crystal, space group, system, theory, remark, result, experiment
Pt2Mo-type Ni₂V, Immm, "+2% uniaxial strain along [100], other dimensions held", r2SCAN, -, wavenumber of the lowest-lying optical phonon at the Brillouin zone centre (negative if imaginary) 184.5 cm-1, -
W₂TaN₃, Cm, -, r2SCAN, -, W-site bond length averaged over the 6 nearest neighbours 2.210 angstrom, -
Ti₂HfBa₃O₉, Pmm2, +1.6% uniaxial strain along [010], PBE, -, "E_strained − E_unstrained 2.276 meV atom⁻¹; σ (uniaxial, tension positive) 3.412 GPa", -
SnPtAlLi, F4̄3m, -, MACE-MPA-0 (machine-learned potential), without LO-TO splitting, highest Γ-point phonon frequency 308 cm-1, -
BiInS₂, P6̄m2, -, SCAN, -, theoretical VBM–CBM gap 0.00 eV, -
TaAlO₄, P4̄m2, at 4.5 GPa, SevenNet-0 (machine-learned potential), -, average volume per atom 9.7 Å^3/atom, TaAlO4 (C2/m) at ambient pressure: volume = 11.73 Å³/atom (diffraction)
Bi₂CdTe₄, -, "2D sheet, on the lattice of MnBi2Te4", r2SCAN, -, CBM depth below vacuum 4.32 eV, -
AlGa₃N₄, Pm, -, r2SCAN, -, average volume per atom 11.1 Å^3/atom, -
InCuSTe, I2₁2₁2₁, -, rev-vdW-DF2, -, average volume per atom 26.2 Å^3/atom, -
scheelite-type TcAgO₄, I4₁/a, +1% uniaxial strain along [001], optB88-vdW, doubtful, directional harmonic mean hole mass ⟨1/m_h*⟩⁻¹ 1.986 m₀, -
GaSc₃O₆, R32, R32 order with 38% unlike pairs, MACE-MPA-0 (machine-learned potential), -, average volume per atom 11.5 Å^3/atom, -
wurtzite BeS, -, -, MACE-MPA-0+D3(BJ) (machine-learned potential), -, average volume per atom 14.3 Å^3/atom, -